crystal	space group	case	method	remark	result	expt.
33R-SiC	R3m	-	SCAN	-	theoretical minimum direct energy gap 3.590 eV	SiC (cubic, F-43m): smallest direct gap 6.0 eV (300 K)
V2O5 (vanadium pentoxide)	No. 2	-	PET-MAD-S 1.6 (machine-learned potential)	-	V/N 13 Å^3/atom	V2O5 (Pmmn): volume 12.91 Å³/atom (diffraction)
Ge3Si3N8	C2	+0.8% uniaxial strain along [001]	DFT-PBEsol	without LO-TO splitting	highest-frequency Γ mode without LO–TO splitting 907 cm-1	-
Rb2AgAsI6	No. 225	at 2 GPa	DFT (LDA)	doubtful: the gap is so narrow that the bands may be crossed or inverted	theoretical electronic band gap 0.1 eV	-